Computed values

In the lab, unstrained Nb3Au (Pm-3n) shows a band gap of 0 eV (a metal, no gap).
Q: What does r2SCAN meta-GGA give for Nb3Au in Pm-3n (+1% biaxial strain in the (110) plane, other dimensions held)?
A: The calculated bandgap is 0.00 eV.

Q: What does r2SCAN meta-GGA give for Ir₃ZnGa₂ in P4/mmm, #123?
A: The calculated bandgap is 0.00 eV.

Task: estimate the DD-r2SCANH result for ScInAl₂N₄ in P2/m, #10 (under 4 GPa).
Answer: calculated bandgap 3.22 eV

Q: What does LDA+U give for Zn3HgS2Se2 in C2?
A: The calculated bandgap is 0.92 eV.

As measured, HfSe2 (1T) has a band gap of 1.1 eV (indirect).
Q: What does HSE06+D3 give for HfSe₂ in R3̄m, #166 (remark: doubtful: two programs disagree under rev-vdW-DF2)?
A: The calculated bandgap is 1.06 eV.

Q: What does HISS give for Ca₂LaNi in P4mm, #99?
A: The calculated bandgap is 0.00 eV.

Q: What does HSE06 hybrid DFT give for BaCaSi in Pnma, #62?
A: The calculated bandgap is 0.67 eV.

Q: What does HSE06 hybrid DFT give for MnZnO₂ in P4̄m2, #115 (remark: doubtful)?
A: The calculated bandgap is 0.82 eV.